* W2Ti2S7Se (#156): r2SCAN+D3(BJ) cell volume per atom 18.8 A^3/atom
* MgHgS2 (#115): PET-OMAD-S (machine-learned potential) B_0 57 GPa
* Rh3Sn (#139): SevenNet-l3i5 (machine-learned potential) (remark: without LO-TO splitting) top zone-centre optical mode 181 1/cm
* MgRuGa (#47): SevenNet-l3i5 (machine-learned potential) B_0 94 GPa
* Ti4ZnInN2 (#187): SOGGA cell volume per atom 13.3 A^3/atom
* AlBrI2 (#8): RS-DDH theoretical minimum direct band gap 4.497 eV
* rhombohedral S (R-3), at 2 GPa: HSE06+D3 (remark: without LO-TO splitting) top zone-centre optical mode 497 1/cm [observed: S (R-3) at ambient pressure: highest zone-centre phonon = 471 cm⁻¹ (183 K, Raman)]
* Hf2GaC (#166), +1.5% [11-20] uniaxial strain, lateral dimensions fixed: MS-B86bl theoretical bandgap energy 0.00 eV
* K2MnCl4Br2 (#139): HSE06 hybrid DFT a-axis length 7.101 Å, length of lattice vector c 10.12 Å, density ρ 2.830 g/cm^3, mean distance to the closest neighbouring atom 2.599 Å, minimum distance from K to its nearest neighbors 3.551 Å, longest K bond length in the first coordination shell 3.571 Å
* V2Ru (#164): HSE06 hybrid DFT cell volume per atom 13.0 A^3/atom
* BaCuP (#194): PET-MAD-S 1.6 (machine-learned potential) softest optical mode frequency at q = 0 (negative if unstable) 73.92 1/cm
* SrAgLaIn (#99), lattice fixed to that of SrMgLaIn: r2SCAN meta-GGA ρ_0λ along c 48.12 10⁻¹⁶ Ω m²
* Na2LiTaS4 (#111): PET-OMat-S+D3(BJ) (machine-learned potential) softest optical mode frequency at q = 0 (negative if unstable) 21.44 1/cm
* Y2C electride, +1.5% [11-20]/[1-100] shear strain: DFT (PBEsol) (remark: without LO-TO splitting) top zone-centre optical mode 397 1/cm
* Ca4SSe2Te (P-4m2): DFT (PBEsol) formation energy -1.69 eV per atom
* SrLaAg2P2 (P-3m1): rSCAN formation energy -0.89 eV per atom
* CoGeN2 (#194): HSE06 hybrid DFT DOS within ~0.2 eV of E_F 0.432 states/eV per atom
* TiSiC2 (#115): SCAN hole eff. mass (directional harmonic avg.) 1.240 m_0
* Al4Pt2GaGe (#187): SevenNet-l3i5 (machine-learned potential) (remark: without LO-TO splitting) top zone-centre optical mode 391 1/cm
* Ag3TaSe2Te2 (#35): r2SCAN meta-GGA polycrystalline transverse sound velocity 1.309 km/s, Debye temperature (elastic) 137.5 K
* Nd2PtPdP2 (P-6m2), on the lattice of La2PtPdP2: r2SCAN meta-GGA DOS within ~0.2 eV of E_F 1.684 states/eV per atom, spin polarization ratio near the Fermi energy 88.37 %, largest atomic spin magnetic moment 3.009 μB
* SrCuO2 (Cmcm), -1% biaxial strain in the (010) plane: r2SCAN meta-GGA strain energy E_s 1.498 meV atom⁻¹, mean in-plane stress σ_∥ (positive = tensile) -1.646 GPa
* Ga6PAs3Sb2 (#115), lattice fixed to that of In6PAs3Sb2: r2SCAN meta-GGA mean distance to the closest neighbouring atom 2.674 Å, average nearest-neighbor distance at the 4-coordinate Ga site 2.698 Å
* Heusler MnCo2Sn, -3% [110] uniaxial strain: r2SCAN meta-GGA (remark: without LO-TO splitting) top zone-centre optical mode 268 1/cm